TiNbSi$_{4}$ [P2$_{1}$/m, #11] by PET-MAD-S 1.6 (machine-learned potential) (remark: without LO-TO splitting) => highest zone-center phonon frequency 455 cm⁻¹
TiAl$_{3}$N$_{4}$ [P-43m, #215] by SevenNet-l3i5 (machine-learned potential) (remark: without LO-TO splitting) => highest zone-center phonon frequency 582 cm⁻¹
HfZrTi$_{2}$O$_{8}$ [P-4m2, #115], (110) in-plane biaxial strain of -2.4% by PBEsol (remark: without LO-TO splitting) => highest zone-center phonon frequency 690 cm⁻¹
AlAs, (001) in-plane biaxial strain of -2% by PBE (remark: without LO-TO splitting) => highest zone-center phonon frequency 357 cm⁻¹ [experiment: unstrained AlAs (zinc blende, F-43m): highest zone-centre phonon 363 cm⁻¹ (Raman)]
Si$_{2}$GeSn [P-4m2, #115], (001) in-plane biaxial strain of -2% by PET-MAD-S 1.6 (machine-learned potential) (remark: without LO-TO splitting) => highest zone-center phonon frequency 388 cm⁻¹
Li$_{2}$CdPb [Fm-3m, #225], at the lattice parameters of Li$_{2}$MgPb by MACE-MPA-0 (machine-learned potential) (remark: without LO-TO splitting) => highest zone-center phonon frequency 266 cm⁻¹
TiTaC2 [Pmmn] by PET-MAD-S 1.6 (machine-learned potential) (remark: without LO-TO splitting) => highest zone-center phonon frequency 631 cm⁻¹
CdAl$_{2}$ [P-3m1, #164] by PBEsol (remark: without LO-TO splitting) => highest zone-center phonon frequency 266 cm⁻¹